Calculated properties

Task: estimate the r²SCAN result for rhombohedral elemental antimony (under biaxial strain of -0.5% in the (11-20) plane).
Answer: lowest optical phonon at the zone centre (negative if imaginary) 111.0 cm⁻¹

Q: What does HSE give for rhombohedral Cl6 Mg1 Sn1 (R-3)?
A: The calculated band gap is 3.65 eV.

Measurements on SiC (P3m1) at ambient pressure find a volume of 10.35 Å³/atom (diffraction).
Task: estimate the GGA-PBEsol result for 15R-carborundum (at 15 GPa).
Answer: volume 9.7 Å³/atom

Task: estimate the HISS result for monoclinic Ga2 Na2 O2 S1 Se1 (Pm) (under biaxial strain of +1% in the (001) plane).
Answer: calculated smallest direct gap 4.109 eV

Task: estimate the revTPSS result for tetragonal Ca2 Ga3 Y1 (P4/mmm).
Answer: density of states within about 0.2 eV of the Fermi level 0.437 states/eV per atom

Q: What does HSE give for PdNiSn (P42/mmc)?
A: The calculated band gap is 0.00 eV.

Q: What does DFT-LDA give for hexagonal Cu2 In1 Pd3 (P-6m2)?
A: The formation energy is 0.10 eV/atom.

Task: estimate the GGA-PBEsol result for tetragonal Nb3 Pd2 (I4/mmm) (under biaxial strain of +3% in the (001) plane).
Answer: volume 16.7 Å³/atom